Computed values

crystal	symmetry	case	functional	result	experiment
C26H10F4S4	P2_1/c	pressure: 1 GPa	HSE06+D3(BJ)	calculated direct band gap 2.789 eV; harmonic mean of the directional hole effective masses 4.580 m0	-
CaWO4	I41/a	+3% biaxial strain in the (100) plane, other dimensions held	DFT (LDA)	calculated direct band gap 3.910 eV	-
C6H5I2N	P2_12_12_1	-	HSE06+D3(BJ)	calculated direct band gap 3.807 eV; harmonic mean of the directional hole effective masses 3.760 m0	-
CsNbO3	P4mm	-	SCAN+rVV10	calculated direct band gap 2.994 eV	-
In3GaTeSe3	R3m	-2.4% strain applied along the [11-20] axis	HSE06+D3	calculated direct band gap 0.817 eV; strain-induced change in total energy 3.570 meV/atom; σ_uniaxial (tensile > 0) -2.127 GPa	-
CsLaTe2	P6_3/mmc	-	DFT-HSE06	calculated direct band gap 2.721 eV	-
Hf2N2O	C2/m	+1% biaxial strain in the (001) plane	DFT-r2SCAN	calculated direct band gap 2.742 eV	-
In2AlGa2P4As	Cm	+1.2% strain applied along the [100] axis	DFT-HSE06	calculated direct band gap 1.856 eV; strain-induced change in total energy 1.269 meV/atom; σ_uniaxial (tensile > 0) 1.493 GPa	-
lithium niobite (LiNbO2)	-	uniaxial [11-20] strain of -3.6%, laterally clamped	DFT-HSE06	calculated direct band gap 2.319 eV; harmonic mean of the directional hole effective masses 0.679 m0; strain-induced change in total energy 20.17 meV/atom; σ_uniaxial (tensile > 0) -19.17 GPa	-
Cs2Na2HfSe4	C222	same cell size and shape as Cs2Ag2HfSe4	DD-PBE0	calculated direct band gap 4.318 eV	-
CaMoO4	P4/nbm	-	WC	calculated direct band gap 2.897 eV	CaMoO4 (tetragonal scheelite, I41/a): band gap = 3.79 eV (powder, UV-vis diffuse reflectance)
GeF4	C2/c	-	r2SCANh	calculated direct band gap 7.770 eV	-
AgAlS2	P3m1	shear strain of +1.5% between the [1-100] and [0001] directions	DD-RSH-CAM	calculated direct band gap 3.060 eV	AgAlS2 (I-42d): band gap = 3.19 eV (the energy of the direct band-edge exciton, at 300 K, by thermoreflectance spectroscopy, on a single crystal)
MgZn2InGaO6	Pm	(001)-plane biaxial strain: +1%	PBE0@PBE	calculated direct band gap 3.410 eV	-
C10H24N2O4	C2/m	-	HSE06+D3(BJ)	calculated direct band gap 5.403 eV	-
BaAl2ZrO6	R32	pressure: 6 GPa	HSE06@PBE	calculated direct band gap 5.035 eV	-
Ba3V2O8	R-3m	+2% biaxial strain in the (0001) plane	evGW@r2SCAN	calculated direct band gap 7.366 eV	unstrained Ba3V2O8 (R-3m): band gap = 3.8 eV (powder, diffuse reflectance)
C4H15B11Br6Sn	P-1	-	HSE06+D3	calculated direct band gap 4.895 eV	-
Tl2GeClBr5	I4mm	-	CAM-B3LYP	calculated direct band gap 4.683 eV	-
Cs2HfO3	P2_1/c	-	DD-RSH-CAM	calculated direct band gap 6.359 eV	-
C7H5N	Pc	-	HISS	calculated direct band gap 4.995 eV; harmonic mean of the directional hole effective masses 5.445 m0	-
InSiTe3	C2/m	-	DFT (LDA)	calculated direct band gap 0.511 eV	-
KGaSiS4	I-4	-	DFT-HSE06	calculated direct band gap 4.486 eV; harmonic mean of the directional hole effective masses 1.780 m0	-
In4GaAsSb4	Imm2	(001)-plane biaxial strain: -0.8%	DFT-HSE06	calculated direct band gap 0.201 eV	-